First-principles data

At the PBEsol level, Li₇Sn₂ in Cmmm shows a lattice constant a of 9.718 Å, a lattice constant b of 13.67 Å and a lattice constant c of 4.656 Å. When Li7Sn2 (Cmmm) is measured, a = 9.8, b = 13.8, c = 4.75 Å (diffraction, on the paper's own axes).

According to LDA, a neutral vacancy on the silicon sublattice (site 1 of 2) in ZrSi₅N₈ in I-4 (28-atom cell, from the pure elements) (remark: doubtful: it includes the strain energy of another functional's geometry) has a formation energy of 8.08 eV.

According to HSE06@PBE, the (100) surface of monoclinic GaAlO3 in C2/m (5.8 Å film) has an ionization potential of 8.18 eV.

According to PBEsol, AgPt₃Au₂ in C2 has a density of states within about 0.4 eV of the Fermi level of 0.797 states/eV per atom and an energy of mixing from Ag2Au and Pt2Au in the C2/c structure of -10.24 meV/atom.